| Formula | Space group | System | Functional | Result |
|---|---|---|---|---|
| Fe3CoAl4 | P4/mmm | neutral Fe vacancy | r2SCAN | change of the net moment by a vacancy -2.31 μB |
| Ruddlesden–Popper Al2Nd2SrO7 | - | - | HSE06 | volume 11.6 Å³ per atom |
| lanthanum aluminum nitride LaAlN2 | I-42d, no. 122 | - | r²SCAN+rVV10 | shear modulus 62 GPa; Young's modulus 162 GPa |
| potassium scandium indium selenide KSc3In2Se6 | C2/m, no. 12 | - | r²SCAN+rVV10 | bulk modulus 47 GPa |
| Cs2Ir5O10 | P-1 | - | r2SCAN | elongation of the equilibrium shape 1.01; flatness of the equilibrium shape 3.05; share of the equilibrium shape on its main form of face 56 %; mean surface energy of the equilibrium shape 0.57 J/m²; formation energy of a 5 nm particle -0.889 eV per atom; sphericity of the equilibrium shape 0.75 |
| hafnium aluminum carbide HfAl4C4 | P63mc, no. 186 | - | r2SCAN | volume 11.7 Å³ per atom |
| TiTa2SbP6O24 | R3, no. 146 | - | r²SCANh | calculated band gap 2.47 eV |
| manganese cobalt arsenide Mn3Co2As5 | R-3m, no. 166 | (01-12) surface plane, slab: large | RPBE | adsorption energy of H by RPBE -0.23 eV; adsorption energy of S by RPBE -0.51 eV; adsorption energy of H less that of S by RPBE 0.28 eV |
| Ba2Ca3O9 | C2, no. 5 | - | r2SCAN | net magnetic moment 0.00 μB per atom |
| europium hafnium tungsten oxide EuHf6WO16 | P1, no. 1 | - | HSE06 | calculated band gap 0.38 eV |
| LiMgSn2Ta3WO16 | P-421m | - | r2SCAN | shear modulus 86 GPa; Young's modulus 219 GPa |
| Ga2SbAsSe2 | Pbam, no. 55 | - | r2SCAN | calculated least direct gap 1.67 eV |
| yttrium oxyfluoride | P21/c, no. 14 | - | an estimate of Ce³⁺'s light (PBEsol ΔSCF and a learned potential's force constants, scaled to measurement) | estimated energy of Ce³⁺'s 5d-4f emission 3.39 eV |
| calcium bismuth oxide Ca4BiO6 | R3, no. 146 | - | r2SCAN | electronic permittivity by r2SCAN 4.10 |
| cesium potassium niobium fluoride Cs2KNbF6 | I4/mmm, no. 139 | - | r2SCAN | density 4.28 g/cm³; energy above competing phases 13 meV/atom; cohesive energy 4.45 eV/atom |
| Bi16HgZr15O56 | P1 | no spin | r2SCAN | density 7.37 g/cm³; cohesive energy 5.66 eV/atom |
| ilmenite-type sodium niobium oxide | - | - | HSE06+D3 | net magnetic moment 0.00 μB per atom |
| calcium rhenium oxide CaReO4 | P21/c, no. 14 | (110) surface plane | r2SCAN | surface energy 0.62 J/m² |
| Ga15ZnCu16Se16S15I | P1, no. 1 | no spin | r²SCANh | formation energy -0.67 eV per atom |
| ScCl2 | P63/mmc | - | r²SCAN+D4 | volume 22.4 Å³ per atom |
| Rh3S8 | R-3 | - | r2SCAN | volume 16.7 Å³ per atom |
| YNiGa2 | Cmcm | compare: structure | RPBE | band gap in RPBE 0.00 eV |
| titanium niobium sulfide TiNb3S6 | Pmma, no. 51 | (001) surface plane | r²SCAN+rVV10 | work function 4.08 eV |
| Mg3SiPo | R-3m, no. 166 | - | r²SCAN+rVV10 | formation energy -0.39 eV per atom |
| thorium magnesium aluminum silicide ThMgAl44Si14 | P4/m, no. 83 | - | r2SCAN | volume 15.9 Å³ per atom |
| Sr23HgZr4O32 | Amm2 | - | PBE0, of the electrons alone, at long wavelengths | refractive index 1.809; birefringence 0.022 |
| MgCaBa3Si2N6 | Cc, no. 9 | - | r2SCAN | density 4.72 g/cm³; energy above competing phases 27 meV/atom; cohesive energy 4.86 eV/atom |
| sodium mercury fluoride Na2HgF4 | Fd-3m, no. 227 | - | r²SCAN+rVV10 | net magnetic moment 0.00 μB per atom |
| lithium phosphide LiP3 | Cmcm, no. 63 | - | r²SCAN+rVV10 | volume 19.3 Å³ per atom |
| Sr6Mn2TiGe3O18 | P-3m1 | - | r2SCAN | density 5.92 g/cm³; energy above competing phases 47 meV/atom; cohesive energy 5.49 eV/atom |
| SnNiGe2As4 | I-42m, no. 121 | - | HSE06+D3 | calculated band gap 0.00 eV |
| indium gallium arsenide In4GaAs5 | I-4, no. 82 | - | r²SCAN+rVV10 | volume 26.9 Å³ per atom |